Calculated properties

Fe₂Ti₅Zr₆HfSe₄ [Cm] by mBEEF => electronic DOS in a window of about ±0.4 eV centered on the Fermi energy 0.744 states/eV per atom
CsMnBr3 [P63/mmc] by r2SCAN meta-GGA (remark: not the ground state) => volume per atom 33.4 Å^3/atom [expt.: volume = 32.76 Å³/atom (diffraction)]
C11b AlCr₂ [I4/mmm], yttrium at the chromium position, 1 in 18 by r2SCAN meta-GGA => electronic DOS in a window of about ±0.4 eV centered on the Fermi energy 0.744 states/eV per atom
Ni₅Ti [F4̄3m] by HSE06 hybrid DFT => electronic DOS in a window of about ±0.4 eV centered on the Fermi energy 0.571 states/eV per atom, VRH shear modulus G 97.88 GPa, modulus of elasticity (Hill average) 253.9 GPa, C11 328.6 GPa, C12 148.6 GPa, C44 103.5 GPa
VNbIn₂O₈ [I4̄] by r2SCAN meta-GGA => ΔHf -2.38 eV/atom
Co₂Sc₇S₂ [Imm2], (010) facet, 13.5 Å film by r2SCAN+rVV10 => γ_surf 2.15 J/m2
PtCr [P4/mmm], neutral chromium on the platinum site, 32-atom cell, Cr-rich by MACE-MPA-0 (machine-learned potential) (remark: not the ground state) => formation energy E_f 0.33 eV
Nb₆CP₂ [C2/m], neutral niobium vacancy (14-fold site), 27-atom cell, from the pure elements by HSE06 hybrid DFT (remark: doubtful: it includes the strain energy of another functional's geometry) => formation energy E_f 3.81 eV
Sc₂YCaSe₄ [P2/m], lead at the calcium position, 1 in 4 by HSE06 hybrid DFT => electronic DOS in a window of about ±0.4 eV centered on the Fermi energy 0.431 states/eV per atom
ZnZr₅ [P4/mmm] by SevenNet-l3i5 (machine-learned potential) => bulk modulus K 90 GPa
laitakarite (Bi₄Se₃) [R3̄m], silicon at the bismuth position (3-fold site), 1 in 16 by rVV10 => calculated E_LUMO − E_HOMO 0.000 eV
VTi₂O₄ [Fdd2], (100) facet, 9.5 Å film by DFT (PBEsol) => electronic DOS in a window of about ±0.2 eV centered on the Fermi energy 0.491 states/eV per atom, spin polarization around the Fermi energy 20.10 %, maximum atom-resolved spin moment 1.657 Bohr magnetons
Co₂Fe [P3̄m1] by r2SCAN meta-GGA => electronic DOS in a window of about ±0.2 eV centered on the Fermi energy 0.805 states/eV per atom, spin polarization around the Fermi energy -66.18 %, maximum atom-resolved spin moment 3.021 Bohr magnetons
CoRh₅ [P3̄m1] by DFT (PBEsol) => bulk modulus K 280 GPa
Hf₆C₅O [C2/m], (010) facet, 14.6 Å film by r2SCAN meta-GGA => work function 3.66 eV
HgCu₂SiSSe₃ [Cm], (010) facet, 12.0 Å film by HSE06 hybrid DFT => calculated bandgap 1.56 eV